With PBEsol, we obtain for NiPd₂Zn (P4/mmm) a K_0 of 185 GPa.

With r2SCAN+rVV10, we obtain for ceria (CeO₂) a mean atomic volume of 13 Å^3/atom. Experimentally, CeO2 (Fm-3m) has a volume of 13.18 Å³/atom (298 K, diffraction).

With PBE+U, we obtain for K3Fe2O4 (Fdd2) a net magnetic moment μ of 0.0 μ_B/atom.

With PBE, we obtain for BaZrIn₆ (P4/mmm) a heat of formation of -0.2 eV per atom.

With GFN1-xTB (tight binding), we obtain for ordered NbMoS₀.₅Se₃.₅ (P3m1) (-0.5% (0001) biaxial strain) a DOS within ~0.4 eV of E_F of 0.521 states/eV per atom, an energy relative to the unstrained structure of 0.351 meV atom⁻¹ and a direction-averaged in-plane stress σ_ip (positive for tension) of -0.710 GPa.

Calculations on La₃MnBr₃ (Pm-3m) (ferromagnetic) with HSE06 yield a calculated E_gap of 0.0 eV.

Calculations on an isolated sheet of ordered In₀.₅Ga₀.₅Te with r2SCAN+D3(BJ) (remark: doubtful) yield an ionisation energy of 5.7 eV.

With RPBE, we obtain for In₂GaP₃ (P3m1) (remark: without LO-TO splitting) a highest-frequency Γ mode without LO–TO splitting of 338 cm^-1.

With PBE, we obtain for Al₂Cu (I4/mmm) (ε_[100] = +1%, uniaxial) (remark: doubtful) an energy relative to the unstrained structure of 0.575 meV atom⁻¹.

Calculations on NaAg₄P₂ (R-3m) with SevenNet-0 (machine-learned potential) yield a C44 of 13.33 GPa.

With PBEsol, we obtain for LaYAl₂O₆ (P-3m1) a θ_D from the mean sound velocity of 516.2 K.

With GFN1-xTB (tight binding), we obtain for ordered W₀.₅Mo₀.₅S₁.₇₅Se₀.₂₅ (Pm) (remark: doubtful: it relaxed to a cell whose proportions differ from the given one's by over 8%; without LO-TO splitting) a highest-frequency Γ mode without LO–TO splitting of 430 cm^-1.

Calculations on ordered Cd₀.₅Zn₀.₅Te (Pmc2₁) with HSE06@PBE yield a calculated E_gap of 1.5 eV.

With EAM (force field), we obtain for TaTiMo₂ (P2/m) a lowest ω_opt(Γ) (< 0 if imaginary) of 104.1 cm^-1.

Calculations on an isolated sheet of ordered GaTe₀.₅Se₀.₂₅S₀.₂₅ (-2% uniaxial strain along the shortest lattice vector) with LDA yield a conduction band minimum below the vacuum level of 3.9 eV.

Calculations on Si₃CO₈ (P1) with r2SCAN yield a mean atomic volume of 14 Å^3/atom.